Y₂ScBiS₆ (space group C2/m), on the lattice of Y2LuScS6 | AK13 | calculated VBM–CBM gap: 1.04 eV
Ti₃S₃Se₂Te (space group P3m1), on the lattice of Hf3S3Se2Te | r2SCAN+D3(BJ) | average nearest-neighbor distance ⟨d_NN⟩: 2.550 angstrom | average first-shell bond length around the Ti site: 2.522 angstrom
Pb₂ZnS₂Se (space group Cmc2₁) | MACE-MPA-0 (machine-learned potential) | mean atomic volume: 29.9 Å3/atom
Sc₃As₂Bi (space group P6₃/mmc) | DFT-r2SCAN | DOS within ~0.4 eV of E_F: 0.289 states/eV per atom
Ba₂PBr (space group R3̄m) | SevenNet-l3i5 (machine-learned potential) | mean atomic volume: 37.9 Å3/atom
YC₁₂ (space group Fm3̄m), on the lattice of YB12 | SCAN | calculated VBM–CBM gap: 0.00 eV
Ba₂ZrHfO₆ (space group P4/mmm) | DFT-HSE06 | calculated E_g^dir: 5.110 eV
Sb2S2Se (space group Immm) | WC | calculated VBM–CBM gap: 0.00 eV [lab value: Sb2S2Se (alloy, Pnma): band gap 1.42 eV (film, optical transmission)]
Ag₃AlGa₂S₆ (space group P31m), P31m order with 67% unlike pairs | DFT-r2SCAN | calculated VBM–CBM gap: 1.46 eV
GaAl₇P₂As₆ (space group Pm) | DD-r2SCANH | calculated E_g^dir: 2.268 eV
cesium plutonyl chloride (space group C2/m) | DFT-HSE06 | magnetic moment: 0.22 Bohr magnetons per atom
triclinic copper tungstate | vdW-DF-C09 | DOS within ~0.4 eV of E_F: 0.413 states/eV per atom
Pb₄GeSi₇ (space group P3m1) | DFT-r2SCAN | mean atomic volume: 26.7 Å3/atom
Ti4MoWNi2 (space group P4/mmm) | DFT-HSE06 | DOS within ~0.2 eV of E_F: 0.592 states/eV per atom
CaPd₄O₈ (space group R3̄m), -3% biaxial strain in the (0001) plane | DFT (LDA) (remark: doubtful: the average over energy may be far from the value at the Fermi level itself, and can even change the other way) | DOS within ~0.4 eV of E_F: 0.803 states/eV per atom
Cd₃S₂Te (space group Cm), +3% biaxial strain in the (001) plane | DFT-HSE06 | mean atomic volume: 29.6 Å3/atom
PbSnS₂ (space group Amm2) | HISS (remark: doubtful) | hole eff. mass (directional harmonic avg.): 0.213 m₀
TaNbMo₂ (space group Pmmm), -2% biaxial strain in the (010) plane | DFT-PBEsol | lowest zone-center optical phonon frequency (negative if imaginary): 167.8 1/cm
Ge₂Bi₂Te₅ (space group P1), P1 order with 44% unlike pairs | PET-OMat-S (machine-learned potential) | total energy with respect to the Cm-ordered phase: -1.874 meV atom⁻¹
Na₂MnF₆ (space group P3̄1m), no spin | r2SCAN+rVV10 | mean atomic volume: 11.9 Å3/atom
Mg₄Be₃S₆Se (space group R3m) | PET-OMat-S (machine-learned potential) | elastic constant C44: 18.78 GPa | Hill-averaged Poisson ratio: 0.320 | longitudinal acoustic velocity (polycrystalline average): 6.413 km/s | isotropic aggregate V_S: 3.300 km/s | Debye temperature from elastic constants: 407.3 K
CoPtNi₂Si₄ (space group I4mm), -2.4% biaxial strain in the (001) plane | DFT-PBEsol | mean atomic volume: 11.7 Å3/atom
VNi₂Zn₃ (space group P4/mmm), on the lattice of NbNi2Zn3 | DFT-HSE06 | DOS within ~0.2 eV of E_F: 0.391 states/eV per atom
cobalt digermanide (space group I4/mcm) | DFT-HSE06 | bulk modulus B: 163 GPa
EuNiCu2 (space group R3m) | PET-OMat-S (machine-learned potential) | lowest zone-center optical phonon frequency (negative if imaginary): 66.88 1/cm
Ta₁₆AgAu (space group C2/m) | DFT-PBEsol | mean atomic volume: 17.6 Å3/atom
LaScAg2Cd2P4 (space group P3m1) | DFT-HSE06 | calculated E_g^dir: 1.433 eV
Y₂FeC (space group Immm), +1% biaxial strain in the (001) plane, other dimensions held | DFT-PBEsol | DOS within ~0.2 eV of E_F: 0.814 states/eV per atom | average band velocity magnitude at E_F: 2.884 10⁵ m/s | spin polarisation near the Fermi level: 5.44 % | maximum spin magnetic moment on a single atom: 0.917 Bohr magnetons | E(ε) − E(0): 3.201 meV atom⁻¹ | ⟨σ_∥⟩ (tension positive): 2.495 GPa
Pd₂In₃ (space group P3̄m1), -1% biaxial strain in the (10-10) plane | DFT-r2SCAN | mean atomic volume: 19.9 Å3/atom
Heusler NbCo₂Al, at 8 GPa | HSEsol | calculated VBM–CBM gap: 0.00 eV
MnFeB₈ (space group P2/m) | DFT-r2SCAN | mean atomic volume: 7.2 Å3/atom
ScMo₅ (space group C2/m) | MACE-MPA-0 (machine-learned potential) (remark: without LO-TO splitting) | highest Γ-point phonon frequency: 268 1/cm